| formula | space group | case | functional | remark | atomic volume [Å³ per atom] | experiment |
|---|---|---|---|---|---|---|
| CsRb2LaI6 | R3, No. 146 | - | DFT (r2SCAN) | - | 56.7 | - |
| rhombohedral Ba2BiSbO6 | - | (0001)-plane biaxial strain: +1% | DFT (r2SCAN) | - | 15.9 | unstrained Ba2BiSbO6 (R-3): volume = 15.66 Å³/atom (diffraction) |
| MgZn2O3 | I4/mmm, No. 139 | (001)-plane biaxial strain: +1.5% | LAK | - | 10.0 | - |
| chalcopyrite CdSiP2 | - | (100)-plane biaxial strain: +2% | DFT (LDA) | - | 20.9 | - |
| SnGe12Si3 | P3m1, No. 156 | (0001)-plane biaxial strain: +3% | DFT-PBEsol | - | 24.0 | - |
| Hf2InC MAX phase | P6_3/mmc, No. 194 | - | DFT (r2SCAN) | - | 17.6 | - |
| In3Al2AsSb4 | R3m, No. 160 | (10-10)-plane biaxial strain: -1% | DFT-PBEsol | - | 30.7 | - |
| Sc2AsBi | P6_3/mmc, No. 194 | external pressure of 1.5 GPa | TM | - | 22.8 | - |
| BaAgAu2Zn | I-4m2 | - | DFT (r2SCAN) | - | 23.7 | - |
| Na2SiSeO6 | R3, No. 146 | (11-20)-plane biaxial strain: +0.75% | hybrid DFT (HSE06) | - | 10.7 | - |
| PdAgO2 | P6_3/mmc, No. 194 | - | DFT (r2SCAN) | - | 13.5 | - |
| LaAl2Ge2 | P-3m1, No. 164 | - | hybrid DFT (HSE06) | - | 22.4 | volume = 22.43 Å³/atom (diffraction) |
| ZnPbSn2P3Sb | P1 | -0.5% biaxial strain in the (100) plane | GAM | - | 29.1 | - |
| zinc blende MgTe | - | uniaxial [001] strain of -1% | LAK | - | 34.6 | unstrained MgTe (P63mc): volume = 33.00 Å³/atom (diffraction) |
| IF | Cmcm, No. 63 | - | PET-MAD-S 1.6+D3(BJ) (machine-learned potential) | doubtful: it relaxed to a cell whose proportions differ from the given one's by over 8% | 26.8 | - |
| alpha-Bi2SeO5 | - | uniaxial [001] strain of -0.8% | rVV10 | - | 16.4 | unstrained Bi2SeO5 (Aem2): volume = 15.91 Å³/atom (293 K, diffraction) |